First-principles data

AlIn$_{2}$Sc$_{5}$ (#139), neutral point defect $\mathrm{Vac_{Sc}}$ (next to 2 Al, 4 In and 6 Sc), supercell of 32 atoms by DFT-PBEsol => density of electronic states g(E) within roughly 0.4 eV on either side of the Fermi level 1.166 states/eV per atom
Sn$_{2}$Zn$_{13}$Pt$_{20}$Mg$_{5}$ (#1), long dopant–dopant distance by r2SCAN+D3(BJ)-ATM => density of electronic states g(E) within roughly 0.4 eV on either side of the Fermi level 0.213 states/eV per atom
Ga$_{2}$RhLi (#225) by DFT-PBEsol => density of electronic states g(E) within roughly 0.4 eV on either side of the Fermi level 0.364 states/eV per atom
RuV$_{3}$ (#63) by DFT-HSE06 => density of electronic states g(E) within roughly 0.4 eV on either side of the Fermi level 0.467 states/eV per atom
Ga$_{10}$NiCoSc$_{2}$ (#123) by DFT-r2SCAN => density of electronic states g(E) within roughly 0.4 eV on either side of the Fermi level 0.308 states/eV per atom
Ir$_{2}$ErSi$_{2}$ (#139) by HISS => density of electronic states g(E) within roughly 0.4 eV on either side of the Fermi level 0.209 states/eV per atom, spin polarization near the Fermi level 1.71 %, largest local magnetic moment (spin contribution) 3.005 μ_B [observed: ordered moment = 8.76 μB (for Er, neutron diffraction and Mössbauer study)]
HfYBa$_{2}$O$_{6}$ (#225), neutral point defect $\mathrm{Vac_{O}}$, supercell of 40 atoms by vdW-DF2 => density of electronic states g(E) within roughly 0.4 eV on either side of the Fermi level 0.634 states/eV per atom
NbHf$_{3}$Sc$_{2}$N$_{6}$ (#12), point defect $\mathrm{P_{N}}$ (site 1 of 2), 1 of 18 replaced by HSE12s => density of electronic states g(E) within roughly 0.4 eV on either side of the Fermi level 0.222 states/eV per atom